## Li3Cr2ZrS6 [C2/m, #12]
r²SCAN results
ħω_p: 1.10 eV
rms band velocity at the Fermi level: 1.35 ×10⁵ m/s
figure of merit ρ_0λ: 58.8 ×10⁻¹⁶ Ω m²
minimum unscreened plasma frequency: 0.77 eV
largest principal plasma frequency: 1.26 eV
ρλ product along the best axis: 45.4 ×10⁻¹⁶ Ω m²

## TaMoZn4 [F-43m, #216]
r²SCAN results
Ta 5d PDOS at E_F (states/eV/Ta atom): 0.45
Mo 4d PDOS at E_F (states/eV/Mo atom): 0.93
Zn 3d PDOS at E_F (states/eV/Zn atom): 0.018

## PdGeTe3 [C2/m]
r²SCAN+rVV10 results
mean atoms-in-molecules (AIM) basin volume for Pd: 22.9 Å3
mean atoms-in-molecules (AIM) basin volume for Ge: 20.2 Å3
mean atoms-in-molecules (AIM) basin volume for Te: 36.0 Å3

## RbAgHfTe3 [P2_1/m, #11]
r²SCAN+rVV10 shifted to the HSE06 gap results
calculated absorption onset energy minus bandgap: 0.32 eV
E_onset (direct absorption, α = 10/μm): 2.31 eV
coefficient of direct absorption for 589 nm light: 7.5 per μm
theoretical maximum power conversion efficiency of a 0.5 μm thick solar cell from direct absorption: 19.4 %

## GeTe2 [I-42d]
r²SCAN+rVV10 results
mean atoms-in-molecules (AIM) basin volume for Ge: 20.4 Å3
mean atoms-in-molecules (AIM) basin volume for Te: 40.6 Å3

## Ba2LaPd9 [R-3m, #166]
r²SCAN results
C11: 156 GPa
C12: 97.9 GPa
C13: 67.3 GPa
C33: 152 GPa
C44: 29.4 GPa
C14: 5.1 GPa

## Li4CuPu3Se8 [C2/m, #12]
r²SCAN results
magnetic moment: 0.00 μB/atom

## RbLiN2H4S2O6 [P-1, #2]
HSE06 results
calculated band gap: 7.21 eV

## Pt5HgP [P4/mmm, #123]
r²SCAN results
abs. cross section per particle volume (small sphere in water, 400–700 nm): 15 μm²/μm³
abs. cross section per particle volume (small sphere in water, 700–1350 nm): 4.3 μm²/μm³

## MgSO4 [Pnma]
r²SCAN results
EFG tensor eigenvalue V_zz for Mg: 1.39 ×10²¹ V/m²
EFG asymmetry parameter η at the Mg site: 0.94
magnitude of e²qQ/h at the Mg site: 6.68 MHz
Mg NQR frequency ν_NQR (highest line): 1.78 MHz
EFG tensor eigenvalue V_zz for S: -1.57 ×10²¹ V/m²
EFG asymmetry parameter η at the S site: 0.30
experimental value: MgSO4 (Cmcm): field gradient asymmetry = 0.91 (for S, by solid-state NMR)

## K3CaHAs2O8 [C2/m, #12]
r²SCAN shifted to the HSE06 gap results
index of refraction along c at a wavelength of 589 nm: 1.62
refractive index along the b axis at 589 nm: 1.63
index of refraction for 589 nm light polarized perpendicular to the bc-plane: 1.65

## Y6RuBr10 [P-1]
r²SCAN+rVV10 results
hole effective mass m_h* at 8° from [001]: 4.3 mₑ
hole effective mass m_h* at 16° to the [1−10] axis: 7.9 mₑ

## Cs2Tb2HfTe6 [C2/m, #12]
r²SCAN+rVV10 results
mean atomic volume: 40.0 Å³/atom

## ZrIr4Zn2Ge [P4/mmm, #123]
r²SCAN results
modulus of rigidity (G): 86.1 GPa
elastic modulus: 230 GPa
Poisson's ratio: 0.34
theoretical density: 15.1 g/cm³
hydrostatic bulk modulus: 233 GPa
A^U: 0.63

## Pd12AuBi3 [P4/mmm, #123]
r²SCAN results
calculated band gap: 0.00 eV

## Ti4CoNi [P4/mmm, #123]
r²SCAN results
C11: 255 GPa
C12: 82.6 GPa
C13: 109 GPa
C33: 206 GPa
C44: 79.9 GPa
C66: 66.3 GPa

## Bi25FeO39 [R3, #146]
r²SCAN+U results
mean atoms-in-molecules (AIM) basin volume for Bi: 20.2 Å3
mean atoms-in-molecules (AIM) basin volume for Fe: 9.5 Å3
mean atoms-in-molecules (AIM) basin volume for O: 14.3 Å3

## ErFe2B2 [I4/mmm, #139]
r²SCAN results
ε″ (interband, 3 eV): 14
ε″ (interband, 5 eV): 7.6

## Hf3Co2Zn3 [P-62m, #189]
r²SCAN results
unscreened free-electron (Drude) plasma energy: 3.36 eV
minimum principal-axis bare plasma energy ħω_p,min: 3.02 eV
lowest plasmon excitation energy: 15.85 eV
solar absorptance of an opaque sample: 41 %
luminous transmittance of a 10 nm thick film: 22 %
width of the photon-energy range with hyperbolic dispersion: 0.00 eV

## Rb3Bi2ZrTe6 [C2/m, #12]
r²SCAN+rVV10 results
mean atomic volume: 37.0 Å³/atom

## FeSiB [C2/m, #12]
r²SCAN results
average Fe Bader charge: 0.05 e
average Si Bader charge: 0.65 e
average B Bader charge: -0.69 e

## FeOF3 [P-1, #2]
r²SCAN+U+rVV10 results
effective electron mass in the b direction: 36 mₑ

## CoPd4Au [Pmmm]
r²SCAN results
mean atomic volume: 14.9 Å³/atom

## La6PtAg5 [Cmmm]
r²SCAN results
Ag 4d orbital occupancy per atom: 9.7
band center ε_4d − E_F of occupied Ag states: -5.08 eV

## Cs2V2O5 [C2/m, #12]
r²SCAN+U results
average electron effective mass: 3.30 mₑ

## CsAgMnSe2 [I-4m2, #119]
r²SCAN+rVV10 results
mean atomic volume: 27.0 Å³/atom

## Ni2PdS4 [Fd-3m, #227]
r²SCAN results
DOS at the Fermi level: 0.45 per eV per atom

## Fe2Ni6Cu [C2/m, #12]
r²SCAN results
modulus of rigidity (G): 89.1 GPa
elastic modulus: 233 GPa
Poisson's ratio: 0.31
theoretical density: 8.93 g/cm³
hydrostatic bulk modulus: 204 GPa
A^U: 1.3

## LaMg2PtIn [I4mm, #107]
r²SCAN results
remark: metallic, and in good metals electrons carry most of the heat
bulk modulus divided by modulus of rigidity: 2.68
longitudinal wave speed c_L: 3.73 km/s
transverse elastic wave velocity v_t: 1.86 km/s
mean sound velocity v_m: 2.09 km/s
Debye characteristic temperature: 215 K
glass limit of κ_lat: 0.50 W/m-K

## ScCoRuSi [F-43m, #216]
r²SCAN results
solar absorptance of an opaque sample: 49 %
luminous transmittance of a 10 nm thick film: 31 %
mean interband ε″ (800–2500 nm): 27

## Ta3VIr4 [P2/m, #10]
r²SCAN results
abs. cross section per particle volume (small sphere in water, 400–700 nm): 8.5 μm²/μm³
abs. cross section per particle volume (small sphere in water, 700–1350 nm): 6.5 μm²/μm³

## Tl2UNpS6 [P21/c]
r²SCAN+rVV10 results
abs(m_spin) on U (SOC): 0.15 μ_B
abs(m_spin) on Np (SOC): 2.70 μ_B
total spin moment M_spin with spin–orbit coupling (SOC): 2.84 μB per formula unit